Calculated properties

WGe2SiO8 (Immm)
functional: PET-MAD-S 1.6 (machine-learned potential)
remark: without LO-TO splitting
highest zone-center phonon: 856 cm⁻¹

WAl3N2 (Imm2)
functional: DFT-PBEsol
remark: without LO-TO splitting
highest zone-center phonon: 669 cm⁻¹

ordered Mg₀.₅Zn₀.₅O (P4̄m2, tetragonal)
functional: DFT (LDA)
remark: without LO-TO splitting
highest zone-center phonon: 560 cm⁻¹

HgB2CGe (Pmn21)
functional: PET-OMat-S (machine-learned potential)
remark: without LO-TO splitting
highest zone-center phonon: 990 cm⁻¹

Ge3Si (P63mc)
functional: PET-OMat-S (machine-learned potential)
remark: without LO-TO splitting
highest zone-center phonon: 380 cm⁻¹

YSc5In2N8 (R3m)
functional: SevenNet-l3i5+D3(BJ) (machine-learned potential)
remark: without LO-TO splitting
highest zone-center phonon: 671 cm⁻¹

ordered Ga₀.₅Sc₀.₅N (R3̄m, rhombohedral)
functional: DFT-PBEsol
remark: without LO-TO splitting
highest zone-center phonon: 637 cm⁻¹

Mg₂SiO₄ (P3̄m1, trigonal), -1.5% (101̄0) biaxial strain
functional: DFT-PBEsol
remark: without LO-TO splitting
highest zone-center phonon: 981 cm⁻¹
measured: unstrained Mg2SiO4 (Fd-3m): highest zone-centre phonon 834 cm⁻¹ (Raman)